Simulation summary

formula	space group	case	method	remark	result	lab value
tetragonal calcium titanium oxide	I4/mcm, #140	-1.5% uniaxial deformation along [001]	SCAN0	-	calculated E_g (direct) 4.931 eV	unstrained CaTiO3 (orthorhombic perovskite, Pnma): smallest direct gap = 3.5 eV (Gamma-Gamma, approximate)
LaGa2Si2	P-3m1	-	WC	-	formation energy per atom -0.4 eV per atom	-
Mg2Cd8S6TeSe3	Pm, #6	at p = 2 GPa	GLLB-SC	-	calculated E_g (direct) 1.849 eV	-
Ca2BiNbO6	C2/m, #12	-	WC	-	hole effective mass (harmonic mean over directions) 0.568 m_0	-
TmCd3	Pm-3m, #221	-	DFT-r2SCAN	-	calculated band gap E_g 0.0 eV	-
CaZn2O3	Immm	at 5 GPa	HSE06+BSE	-	index of refraction n at a wavelength of 589 nm accounting for electron-hole attraction 2.083	-
cadmium(II) oxide	Fm-3m, #225	+2.25% uniaxial deformation along [001]	DFT (LDA)	-	energy relative to the unstrained structure 2.760 meV per atom; stress along the uniaxial loading direction (positive for tension) 3.139 GPa	-
Sc2Ag2Cu2MgIn	P-4m2, #115	-	DFT-PBEsol	-	cell volume per atom 17 Å³ per atom	-
Li5NBr2	Immm, #71	biaxial ε_∥ = -1.5%, (001) plane	MACE-MPA-0 (machine-learned potential)	-	cell volume per atom 17 Å³ per atom	-
C8H5NiS5	P21, #4	at p = 6 GPa	MACE-MPA-0+D3(BJ) (machine-learned potential)	doubtful: it relaxed to a cell whose proportions differ from the given one's by over 8%	cell volume per atom 11 Å³ per atom	C8H5NiS5 (P21) at ambient pressure: volume = 14.36 Å³/atom (293 K, diffraction)
Sr2OTe	P4/nmm, #129	-	PET-OMAD-S (machine-learned potential)	-	C44 16.58 GPa; Poisson's ratio from the Hill-averaged bulk and shear moduli 0.329	-
MnCu3Te4	P-42m	on the lattice of MnFe3Te4	DFT-HSE06	-	calculated band gap E_g 0.0 eV	-
neon	Im-3m, #229	at p = 2 GPa	SCAN0	-	calculated E_g (direct) 16.55 eV	Ne (fcc, Fm-3m) at ambient pressure: band gap = 21.7 eV
IrIn2	Fddd, #70	-	DFT-PBEsol	-	cell volume per atom 20 Å³ per atom	-
ScTi2BiO6	I4mm, #107	-	PET-OMat-S (machine-learned potential)	without LO-TO splitting	maximum zone-center phonon frequency (no LO-TO splitting) 795 1/cm	-
CaCoS2O8	C2/m, #12	-1% uniaxial deformation along [100]	MACE-MPA-0 (machine-learned potential)	-	cell volume per atom 13 Å³ per atom	-